{"compound": "Ag2I3", "space_group": "R-3c", "system": "under 2 GPa pressure", "method": "GGA-PBE", "volume [Å³/atom]": 31}
{"compound": "GaO3Sc", "space_group": "R3m", "method": "SevenNet-0 (machine-learned potential)", "enthalpy of formation [eV/atom]": -2.5}
{"compound": "PdPtS2Se2", "system": "freestanding sheet, +0.5% uniaxial strain along the shortest lattice vector", "method": "GGA-PBE", "calculated min. direct gap [eV]": 1.442}
{"compound": "CoFeSn2", "space_group": "P6/mmm", "system": "+2.4% equibiaxial strain in (0001)", "method": "GGA-PBE", "strain component in the direction normal to (0001) [%]": -1.108}
{"compound": "HfN3W2", "space_group": "P2/m", "method": "r²SCAN", "volume [Å³/atom]": 11}
{"compound": "ordered ZnTe0.75Se0.25", "space_group": "P-43m", "method": "PET-MAD-S 1.6 (machine-learned potential)", "enthalpy of formation [eV/atom]": -0.6}
{"compound": "LaLiP2Pb", "space_group": "Pmmm", "system": "-1.5% equibiaxial strain in (001)", "method": "vdW-DF-cx", "remark": "doubtful", "strain energy per atom [meV atom⁻¹]": 4.733}
{"compound": "AlAs3Ba3", "space_group": "Cmce", "method": "PBE+D3(BJ)", "CBM effective mass [m₀]": 0.66}
{"compound": "Ag5AuIn2", "space_group": "C222", "system": "uniaxially strained by -1.6% along [010]", "method": "GGA-PBEsol", "remark": "doubtful: the k-mesh, or the interpolation on it, may be too coarse", "DOS within ~0.2 eV of E_F [states/eV per atom]": 0.309}
{"compound": "AlInN3Sc", "space_group": "P3m1", "method": "GGA-PBE", "volume [Å³/atom]": 11}
{"compound": "Mo2Te8VW", "space_group": "Pm", "method": "PBE+D3(BJ)", "minimum distance from Te to its nearest neighbors [Å]": 2.657, "d_max from Te to its first coordination shell [Å]": 2.813}
{"compound": "CaHf2O5", "space_group": "Cmcm", "system": "+1.5% biaxial strain in the (001) plane", "method": "r²SCAN", "remark": "doubtful", "harmonic average of the effective mass of holes over crystal directions [m₀]": 1.470, "strain energy per atom [meV atom⁻¹]": 5.918}
{"compound": "HfO8TiZr2", "space_group": "Immm", "method": "GGA-PBE", "remark": "doubtful", "harmonic average of the effective mass of holes over crystal directions [m₀]": 2.236}
{"compound": "O5STi", "space_group": "Pnma", "method": "PBEsol0", "calculated min. direct gap [eV]": 4.358}
{"compound": "Zr2SiN4", "space_group": "I-42d", "method": "GGA-PBEsol", "harmonic average of the effective mass of holes over crystal directions [m₀]": 1.055}
{"compound": "layered perovskite MoO4Sr2", "space_group": "I4/mmm", "method": "GGA-PBE", "volume [Å³/atom]": 15}
{"compound": "Al2InN4Sc", "space_group": "Pmm2", "method": "GGA-PBE", "calculated min. direct gap [eV]": 1.198}
{"compound": "Ge2O8SiSn", "space_group": "P2/m", "system": "-1% equibiaxial strain in (001)", "method": "GGA-PBEsol", "lattice constant a [Å]": 4.379, "lattice constant b [Å]": 2.895, "unit cell dimension c [Å]": 9.089, "density ρ [g/cc]": 6.054, "mean nearest-neighbour distance [Å]": 1.863, "minimum distance from Si to its nearest neighbors [Å]": 1.786}
{"compound": "ordered Sc0.5Ga0.5N", "space_group": "P4/mmm", "method": "WC", "enthalpy of formation [eV/atom]": -1.0}
{"compound": "dhcp Al", "method": "DFT-LDA", "volume [Å³/atom]": 16, "experiment": "Al (Fm-3m): volume 16.41 Å³/atom (diffraction)"}
{"compound": "ordered WS0.5Se1.5", "system": "freestanding sheet, in-plane uniaxial ε = +1.6%, ⊥ shortest lattice translation", "method": "r²SCAN", "remark": "doubtful", "IP [eV]": 5.6}
{"compound": "F12Na4SiV", "space_group": "R-3m", "method": "MACE-MPA-0 (machine-learned potential)", "volume [Å³/atom]": 14}
{"compound": "chalcopyrite CuGaSe2", "space_group": "I-42d", "system": "(001) biaxial strain, ε_∥ = +2.4%, ε_⊥ = 0", "method": "r²SCAN", "mean nearest-neighbour distance [Å]": 2.457, "minimum distance from Ga to its nearest neighbors [Å]": 2.465, "d_max from Ga to its first coordination shell [Å]": 2.465}
{"compound": "Br2N2Sr2Ti", "space_group": "I4/mmm", "system": "under 5 GPa pressure", "method": "GW (G₀W₀@PBE)", "calculated E_g [eV]": 0.9}
{"compound": "Co6Fe7Ni", "space_group": "P2/m", "system": "+1% equibiaxial strain in (001)", "method": "GGA-PBE", "volume [Å³/atom]": 12}
{"compound": "Co2FeMn", "space_group": "C2/m", "system": "at the lattice parameters of FeCo2Pd", "method": "GGA-PBEsol", "mean nearest-neighbour distance [Å]": 2.495, "⟨d_NN⟩ (Mn site, 14-fold coordination) [Å]": 2.669}
{"compound": "NbPSi", "space_group": "P4/nmm", "method": "r²SCAN", "DOS within ~0.2 eV of E_F [states/eV per atom]": 0.218}
{"compound": "Cd3SSe2", "space_group": "P-3m1", "method": "HSE", "calculated min. direct gap [eV]": 1.176}
{"compound": "Al4CoNi3", "space_group": "Im-3m", "system": "+0.5% equibiaxial strain in (001)", "method": "MEAM (force field)", "strain energy per atom [meV atom⁻¹]": -0.196, "average in-plane stress (tensile positive) [GPa]": -0.558}
{"compound": "Mo6C5", "space_group": "C2/m", "system": "-0.8% biaxial strain in the (001) plane", "method": "GGA-PBE", "lattice constant a [Å]": 5.321, "lattice constant b [Å]": 9.274, "unit cell dimension c [Å]": 5.343, "density ρ [g/cc]": 8.492, "mean nearest-neighbour distance [Å]": 2.083, "minimum distance from C to its nearest neighbors [Å]": 2.005}
{"compound": "ordered Mg0.5Zn0.5Te", "space_group": "R3m", "method": "GGA-PBEsol", "enthalpy of formation [eV/atom]": -0.6}
{"compound": "η-MgZn2", "method": "GGA-PBEsol", "remark": "doubtful", "DOS within ~0.4 eV of E_F [states/eV per atom]": 0.264}